Calculations on Zn<sub>4</sub>LaCa (space group No. 44) with r²SCAN (remark: metallic, and in good metals electrons carry most of the heat) yield a Pugh's ratio B/G of 2.37, a longitudinal sound velocity of 3.72 km s⁻¹, a transverse elastic wave velocity v<sub>t</sub> of 1.93 km s⁻¹, an average speed of sound of 2.16 km s⁻¹, a θ<sub>D</sub> of 232 K and a κ<sub>L</sub>,min of 0.55 W m-1 K-1.
Calculations on InHfCu<sub>2</sub> (space group No. 194) with r²SCAN (remark: metallic, and in good metals electrons carry most of the heat) yield a Pugh's ratio B/G of 2.15, a longitudinal sound velocity of 4.51 km s⁻¹, a transverse elastic wave velocity v<sub>t</sub> of 2.42 km s⁻¹, an average speed of sound of 2.70 km s⁻¹, a θ<sub>D</sub> of 317 K and a κ<sub>L</sub>,min of 0.81 W m-1 K-1.
Calculations on BiMgK (space group No. 129) with r²SCAN+rVV10 yield a Pugh's ratio B/G of 1.61, a longitudinal sound velocity of 3.09 km s⁻¹, a transverse elastic wave velocity v<sub>t</sub> of 1.80 km s⁻¹, an average speed of sound of 2.00 km s⁻¹, a θ<sub>D</sub> of 185 K and a κ<sub>L</sub>,min of 0.36 W m-1 K-1. When BiMgK (P4/nmm) is measured, the Debye temperature is 212 K (single crystal, calorimetric, T^3 term of heat capacity).
Calculations on Zn<sub>2</sub>Mg<sub>3</sub>Ba<sub>2</sub> (space group No. 12) with r²SCAN (remark: metallic, and in good metals electrons carry most of the heat) yield a Pugh's ratio B/G of 2.16, a longitudinal sound velocity of 3.34 km s⁻¹, a transverse elastic wave velocity v<sub>t</sub> of 1.79 km s⁻¹, an average speed of sound of 2.00 km s⁻¹, a θ<sub>D</sub> of 192 K and a κ<sub>L</sub>,min of 0.40 W m-1 K-1.
With r²SCAN, we obtain for Sc3Fe2Si4 (space group C2/m) (remark: metallic, and in good metals electrons carry most of the heat) a Pugh's ratio B/G of 1.43, a longitudinal sound velocity of 7.14 km s⁻¹, a transverse elastic wave velocity v<sub>t</sub> of 4.30 km s⁻¹, an average speed of sound of 4.75 km s⁻¹, a θ<sub>D</sub> of 565 K and a κ<sub>L</sub>,min of 1.4 W m-1 K-1.
Calculations on zinc silicate (space group No. 121) with r²SCAN yield a Pugh's ratio B/G of 3.09, a longitudinal sound velocity of 6.14 km s⁻¹, a transverse elastic wave velocity v<sub>t</sub> of 2.92 km s⁻¹, an average speed of sound of 3.28 km s⁻¹, a θ<sub>D</sub> of 424 K and a κ<sub>L</sub>,min of 1.3 W m-1 K-1. Experiment gives Zn2SiO4 (willemite, R-3) a Debye temperature of 815 K (298 K, calorimetric, effective value from room-temperature heat capacity).
With r²SCAN+rVV10, we obtain for CH<sub>3</sub>N<sub>2</sub>ORb (space group No. 61) a Pugh's ratio B/G of 2.04, a longitudinal sound velocity of 3.99 km s⁻¹, a transverse elastic wave velocity v<sub>t</sub> of 2.17 km s⁻¹, an average speed of sound of 2.42 km s⁻¹, a θ<sub>D</sub> of 322 K and a κ<sub>L</sub>,min of 0.93 W m-1 K-1.
With r²SCAN, we obtain for PrRh6Ge4 (space group P-6m2, hexagonal) (remark: metallic, and in good metals electrons carry most of the heat) a Pugh's ratio B/G of 2.29, a longitudinal sound velocity of 5.49 km s⁻¹, a transverse elastic wave velocity v<sub>t</sub> of 2.88 km s⁻¹, an average speed of sound of 3.22 km s⁻¹, a θ<sub>D</sub> of 384 K and a κ<sub>L</sub>,min of 1.0 W m-1 K-1.
With r²SCAN, we obtain for InRh<sub>3</sub>Nb<sub>2</sub> (space group No. 123) (remark: metallic, and in good metals electrons carry most of the heat) a Pugh's ratio B/G of 2.65, a longitudinal sound velocity of 5.46 km s⁻¹, a transverse elastic wave velocity v<sub>t</sub> of 2.73 km s⁻¹, an average speed of sound of 3.07 km s⁻¹, a θ<sub>D</sub> of 363 K and a κ<sub>L</sub>,min of 0.96 W m-1 K-1.
With r²SCAN+rVV10, we obtain for IrS<sub>4</sub> (space group No. 14) (remark: metallic, and in good metals electrons carry most of the heat) a Pugh's ratio B/G of 2.08, a longitudinal sound velocity of 3.76 km s⁻¹, a transverse elastic wave velocity v<sub>t</sub> of 2.04 km s⁻¹, an average speed of sound of 2.27 km s⁻¹, a θ<sub>D</sub> of 255 K and a κ<sub>L</sub>,min of 0.62 W m-1 K-1.
With r²SCAN, we obtain for RhCu<sub>3</sub>F<sub>9</sub> (space group No. 9) a Pugh's ratio B/G of 2.37, a longitudinal sound velocity of 3.62 km s⁻¹, a transverse elastic wave velocity v<sub>t</sub> of 1.88 km s⁻¹, an average speed of sound of 2.10 km s⁻¹, a θ<sub>D</sub> of 269 K and a κ<sub>L</sub>,min of 0.76 W m-1 K-1.
Calculations on Ti2NbZn6 (space group P6/mmm) with r²SCAN (remark: metallic, and in good metals electrons carry most of the heat) yield a Pugh's ratio B/G of 1.47, a longitudinal sound velocity of 5.79 km s⁻¹, a transverse elastic wave velocity v<sub>t</sub> of 3.46 km s⁻¹, an average speed of sound of 3.83 km s⁻¹, a θ<sub>D</sub> of 462 K and a κ<sub>L</sub>,min of 1.2 W m-1 K-1.
With r²SCAN, we obtain for BaSr8Ca4 (space group I4/m) (remark: metallic, and in good metals electrons carry most of the heat) a Pugh's ratio B/G of 1.98, a longitudinal sound velocity of 3.05 km s⁻¹, a transverse elastic wave velocity v<sub>t</sub> of 1.67 km s⁻¹, an average speed of sound of 1.87 km s⁻¹, a θ<sub>D</sub> of 148 K and a κ<sub>L</sub>,min of 0.25 W m-1 K-1.
With r²SCAN+rVV10, we obtain for MoNF<sub>3</sub> (space group No. 2) a Pugh's ratio B/G of 1.61, a longitudinal sound velocity of 3.16 km s⁻¹, a transverse elastic wave velocity v<sub>t</sub> of 1.84 km s⁻¹, an average speed of sound of 2.04 km s⁻¹, a θ<sub>D</sub> of 248 K and a κ<sub>L</sub>,min of 0.63 W m-1 K-1.
With r²SCAN, we obtain for ZrSi (space group Pnma) a Pugh's ratio B/G of 1.54, a longitudinal sound velocity of 7.04 km s⁻¹, a transverse elastic wave velocity v<sub>t</sub> of 4.16 km s⁻¹, an average speed of sound of 4.60 km s⁻¹, a θ<sub>D</sub> of 527 K and a κ<sub>L</sub>,min of 1.3 W m-1 K-1.
With r²SCAN+rVV10, we obtain for Y<sub>5</sub>Se<sub>5</sub>S<sub>2</sub> (space group No. 12) (remark: metallic, and in good metals electrons carry most of the heat) a Pugh's ratio B/G of 2.01, a longitudinal sound velocity of 4.99 km s⁻¹, a transverse elastic wave velocity v<sub>t</sub> of 2.73 km s⁻¹, an average speed of sound of 3.05 km s⁻¹, a θ<sub>D</sub> of 311 K and a κ<sub>L</sub>,min of 0.69 W m-1 K-1.